First-principles data

At the DFT-PBEsol level, Sn2AsS (R-3m) (-1.2% [11-20] uniaxial strain) shows a DOS near EF (about ±0.2 eV) of 0.518 states/eV per atom, an average vF of 6.798 10⁵ m/s, a strain energy per atom of 0.318 meV atom⁻¹ and a uniaxial normal stress (compression negative) of -0.513 GPa.
According to r²SCAN+D3(BJ), LaMnAs (P4/nmm) (remark: doubtful) has a lowest optical phonon frequency at Γ (imaginary shown as negative) of 83.08 cm⁻¹.
According to DFT-HSE06, LiRhS2 (R-3m) has a lattice constant a of 3.532 angstrom, a c-axis length of 17.44 angstrom, a D_calc of 4.600 g/cm³ and an average distance from each atom to its closest neighbor of 2.445 angstrom.
At the DFT-PBEsol level, Ir3Ga2Al (P4/mmm) shows a volume per atom of 13.6 Å3/atom.
According to DFT-HSE06, strontium hexafluoroplumbate(IV) (Fm-3m) has a volume per atom of 22.5 Å3/atom. When SrPbF6 (P42/mmc) is measured, the volume is 15.20 Å³/atom (diffraction).
According to DFT-PBEsol, KCuTe (P63/mmc) has a second-order elastic constant C33 of 36.49 GPa, a second-order elastic constant C44 of 13.80 GPa, a Poisson's ratio (Voigt–Reuss–Hill average) of 0.243, a vL (polycrystal) of 3.648 km/s, a polycrystalline shear wave velocity of 2.124 km/s and a Debye characteristic temperature from elastic data of 231.1 K.
According to DFT-PBEsol, AgAl2AsSe2 (I-4m2) has an orientationally averaged effective hole mass (harmonic average) of 0.281 m0, a G_VRH of 22.57 GPa, a VRH Young's modulus of 60.67 GPa, a second-order elastic constant C11 of 105.1 GPa and a second-order elastic constant C12 of 33.32 GPa.
According to DFT-HSE06, Ca2BiInS5 (Cmc21) has a volume per atom of 23.6 Å3/atom.
According to PET-MAD-S 1.6 (machine-learned potential), Pd7In (I4/mmm) (+2% [100] uniaxial strain) (remark: without LO-TO splitting) has an ω_max(Γ) of 211 cm⁻¹.
According to DFT-r2SCAN, Ti2Ge3C5 (P3m1) has an orientationally averaged effective hole mass (harmonic average) of 0.485 m0.
At the DFT-HSE06 level, Ca2AuPd (Fm-3m) shows a volume per atom of 23.3 Å3/atom.
At the PET-OMat-S (machine-learned potential) level, BaCu2O4 (I41/a) shows a lowest optical phonon frequency at Γ (imaginary shown as negative) of 101.6 cm⁻¹, a direction-averaged lattice contribution to the thermal conductivity at 300 K of 6.247 W/m-K, a κL (⊥ c, 300 K) of 6.457 W/m-K, a phonon thermal conductivity along the c-axis at 300 K of 5.827 W/m-K and a direction-averaged lattice contribution to the thermal conductivity at 300 K with every element isotopically pure of 6.278 W/m-K.